{"formula": "ZrO2", "sg": "P42/nmc", "case": "-1.5% biaxial strain in the (100) plane", "xc": "PET-MAD-S 1.6 (machine-learned potential)", "elastic strain energy [meV/atom]": 4.857, "avg. in-plane stress (+ = tension) [GPa]": -4.746}
{"formula": "PbSnTe₂", "sg": "No. 166", "experiment": "Pb0.5Sn0.5Te (alloy, cubic rocksalt, Fm-3m): highest zone-centre phonon 41.13 cm⁻¹ (300 K, inelastic neutron scattering)", "xc": "GGA-PBE", "remark": "without LO-TO splitting", "highest-frequency Γ mode without LO–TO splitting [cm-1]": 106}
{"formula": "HgZnSeTe", "sg": "No. 25", "xc": "PET-OMat-S (machine-learned potential)", "volume per atom [Å^3/atom]": 30}
{"formula": "NaSb", "sg": "P63/mmc", "case": "started as wurtzite", "xc": "r2SCAN+rVV10", "DOS near EF (about ±0.2 eV) [states/eV per atom]": 0.675}
{"formula": "TiGeSiO6", "sg": "P2", "case": "-2% uniaxial strain along [010]", "xc": "r²SCAN", "maximum distance from Si to its first-shell neighbors [Å]": 1.618, "average transverse strain [%]": 0.870}
{"formula": "CoPd₃Cu₂Sn₆", "sg": "No. 164", "xc": "GGA-PBEsol", "formation enthalpy [eV/atom]": -0.3}
{"formula": "Sn₂Si₂CGe₃", "sg": "No. 160", "case": "-3% biaxial strain in the (0001) plane, other dimensions held", "xc": "PET-MAD-S 1.6 (machine-learned potential)", "elastic strain energy [meV/atom]": 22.77, "avg. in-plane stress (+ = tension) [GPa]": -6.055}
{"formula": "SiGe", "sg": "No. 194", "xc": "PW91", "remark": "doubtful: it includes the strain energy of another functional's geometry", "relative total energy (Pmma phase taken as zero) [meV/atom]": 381.3}